Calculated properties

compound; symmetry; system; experimental value; theory; remark; result
Lu3TiH8; No. 221; -; -; PBE; -; "density of states within about 0.4 eV of the Fermi level 0.226 states/eV per atom; shear modulus (Hill average) 63.99 GPa; Young's modulus (Hill average) 158.3 GPa; highest zone-centre vibration of the computed cell 1218 cm⁻¹; Poisson's ratio (Hill average) 0.237; longitudinal speed of sound in a polycrystal 4.711 km/s"
Ba2SrAl3Si3H3; No. 146; -; -; r2SCAN; -; computed band gap 0.88 eV
CaCd2Sb2; No. 164; -; volume 28.44 Å³/atom (diffraction); AM05; -; volume 28.2 Å³/atom
SrAl2Ge2; No. 164; -; -; PBEsol; doubtful; "resistivity from phonons at 300 K (in the basal plane) 53.84 μΩ cm; resistivity from phonons at 300 K (along c) 160.6 μΩ cm; electron-phonon coupling constant λ 0.194; electrons' mean free path at 300 K 13.67 nm"
MoSiC2; No. 115; -; -; r2SCAN; -; "density of states within about 0.2 eV of the Fermi level 0.661 states/eV per atom; mean Fermi velocity 3.937 10⁵ m/s; Drude plasma energy (mean over directions) 5.432 eV; Drude plasma energy (in the basal plane) 5.686 eV; Drude plasma energy (along c) 4.882 eV; resistivity times mean free path, ρλ (mean over directions) 7.969 10⁻¹⁶ Ω m²"
MgAgAs-type ScAuSn; -; -; a = 6.422 Å (MgAgAs type, X-ray powder diffraction); PBEsol; -; "lattice constant a 6.420 Å; density 9.052 g/cm³; mean distance to the nearest neighbour 2.780 Å; shortest distance from Au to its first shell of neighbours 2.780 Å; longest distance from Au to its first shell of neighbours 2.780 Å"
antiperovskite Sc3AlC; No. 221; -; -; optB88-vdW; -; formation energy -0.71 eV/atom
rocksalt YSb; -; -; -; LDA; -; density of states within about 0.4 eV of the Fermi level 0.165 states/eV per atom
Cu3Au-type Pt3Sn; -; -; -; PBE; -; "density of states within about 0.2 eV of the Fermi level 0.296 states/eV per atom; mean Fermi velocity 2.996 10⁵ m/s"
B1 HfC; -; [001]–[110] shear strain: +3%; -; PBEsol; -; "mean distance to the nearest neighbour 2.304 Å; shortest distance from Hf to its first shell of neighbours 2.304 Å; longest distance from Hf to its first shell of neighbours 2.304 Å"
KLiS; No. 129; -; -; SCAN; -; volume 21.4 Å³/atom
Sr3MgO4; No. 221; -; -; LDA; -; volume 14.9 Å³/atom
infinite-layer CaCuO2; -; 10 GPa; CaCuO2 (P4/mmm) at ambient pressure: band gap 1.5 eV; PBEsol; -; computed band gap 0.00 eV
CsCl-type TiRu; -; -; volume 14.42 Å³/atom (diffraction); PBE; -; volume 14.6 Å³/atom
diamond cubic Si; No. 227; 6 GPa; Si (Fd-3m) at ambient pressure: volume 20.02 Å³/atom (diffraction); spline MEAM (force field); -; volume 18.5 Å³/atom
CdAs2O6; No. 162; -; -; PET-OMAD-S (machine-learned potential); -; "mean lattice thermal conductivity at 300 K 9.649 W/(m K); lattice thermal conductivity across the c axis at 300 K 11.75 W/(m K); lattice thermal conductivity along the c axis at 300 K 5.445 W/(m K); mean lattice thermal conductivity at 300 K with a single isotope of each element 9.769 W/(m K)"